Calculated properties

PET-OMat-S (machine-learned potential) predicts that tetragonal PdAgAl2 in #123 (remark: without LO-TO splitting) has a highest-frequency Γ mode without LO–TO splitting of 290 cm-1. PET-OMat-S (machine-learned potential) predicts that tetragonal ZrNbFe2 in #123 (remark: without LO-TO splitting) has a highest-frequency Γ mode without LO–TO splitting of 256 cm-1. rVV10 predicts that trigonal TiPt2Se6 in #164 (at a pressure of 8 GPa) (remark: without LO-TO splitting) has a highest-frequency Γ mode without LO–TO splitting of 294 cm-1. PBEsol gives SrPbSeO6 in P312 (remark: without LO-TO splitting) a highest-frequency Γ mode without LO–TO splitting of 649 cm-1. PBEsol predicts that K6Hg3O in C2/m (at 1 GPa) (remark: without LO-TO splitting) has a highest-frequency Γ mode without LO–TO splitting of 294 cm-1. PET-MAD-S 1.6 (machine-learned potential) gives rhombohedral Sc2Se3 in #167 (remark: without LO-TO splitting) a highest-frequency Γ mode without LO–TO splitting of 299 cm-1. PBEsol predicts that trigonal ordered Hg0.125Zn0.875S0.75Te0.25 in #156 (+1% (0001) biaxial strain) (remark: without LO-TO splitting) has a highest-frequency Γ mode without LO–TO splitting of 330 cm-1. PBEsol+D3(BJ) predicts that zinc blende HgSe (remark: without LO-TO splitting) has a highest-frequency Γ mode without LO–TO splitting of 137 cm-1. When it is measured, the highest zone-centre phonon is 132 cm⁻¹ (far-infrared reflectivity). PBEsol gives monoclinic Ca5B3O9F in #8 (remark: without LO-TO splitting) a highest-frequency Γ mode without LO–TO splitting of 1325 cm-1. HSE06 predicts that rhombohedral ordered In0.25Ga0.75P0.75As0.25 in #160 (remark: without LO-TO splitting) has a highest-frequency Γ mode without LO–TO splitting of 374 cm-1. HSE06 gives Ag2Ga2SSe3 in C2 (remark: without LO-TO splitting) a highest-frequency Γ mode without LO–TO splitting of 340 cm-1. r2SCAN predicts that orthorhombic V2Co3Ni in #65 (at a pressure of 2.5 GPa) (remark: without LO-TO splitting) has a highest-frequency Γ mode without LO–TO splitting of 317 cm-1.